DFT results

TiBiMn2O6 (R3)
functional: PBEsol
ρ: 6.693 g/cm³
mean nearest-neighbour (NN) spacing: 1.983 Å
a-axis length: 5.239 Å
c lattice constant: 14.49 Å
⟨dNN⟩ (Mn site, 6-fold coordination): 2.080 Å

zinc metagermanate ilmenite, under uniaxial strain of +1% in the [1-100] direction
functional: PBE
calculated minimum direct band gap: 2.174 eV

ordered Sn0.5Ge0.5Sb2Te4 (Cm, no. 8), +2% strain along the [001] axis, no transverse cell relaxation
functional: PBEsol0
remark: doubtful: the step to a band edge, which was taken from another method's bands, may not hold here
calculated energy band gap: 1.27 eV

Ti2N2O (Cmc21), -4.5% uniaxial strain along [100], other dimensions held
functional: HSEsol
calculated minimum direct band gap: 3.362 eV

K4ZnP2 (C2221), +3% biaxial strain in the (001) plane
functional: r2SCAN
average volume per atom: 32.8 A^3/atom
experimental value: unstrained K4ZnP2 (R-3m): volume 34.53 Å³/atom (diffraction)

TiTaGe2Si2 (C2, no. 5)
functional: PBEsol
calculated energy band gap: 0.00 eV

zinc aluminate spinel
functional: PBE
remark: doubtful
harmonic mean of the directional hole effective masses: 0.879 mₑ

ordered CsBr0.5Cl0.5 (P4/mmm, no. 123)
functional: PBEsol
a-axis length: 5.881 Å
c lattice constant: 4.161 Å
ρ: 4.399 g/cm³
mean nearest-neighbour (NN) spacing: 3.602 Å

vanadium monocarbide (Fm-3m, no. 225), fixed TaC cell
functional: PBE
compression modulus: 105 GPa

ordered WS1.5Se0.5 (P2/m, no. 10)
functional: PBE+D3(BJ)
calculated minimum direct band gap: 1.332 eV

Ba3Zr2HfO9 (P-3m1, no. 164)
functional: revTPSS
calculated energy band gap: 3.34 eV

tricobalt tetroxide (Fd-3m, no. 227)
functional: PET-OMat-S (machine-learned potential)
average volume per atom: 9.6 A^3/atom
experimental value: volume 9.43 Å³/atom (301 K, diffraction)

Rb4PCl (P-6m2, no. 187)
functional: PBE
lowest q = 0 optical phonon frequency ν_opt (minus sign if imaginary): -27.75 cm^-1

Sr2HfTaO6 (I4/m)
functional: r2SCAN
formation enthalpy: -3.42 eV atom⁻¹

Ru2AsS (Pmm2, no. 25)
functional: revPBE
average DOS within approximately ±0.2 eV of the Fermi level: 0.509 states/eV per atom
mean Fermi velocity ⟨vF⟩: 3.594 10⁵ m/s

osmium (P6_3/mmc, no. 194), (0001) biaxial strain, ε = +2.25%
functional: LDA
lowest q = 0 optical phonon frequency ν_opt (minus sign if imaginary): 170.3 cm^-1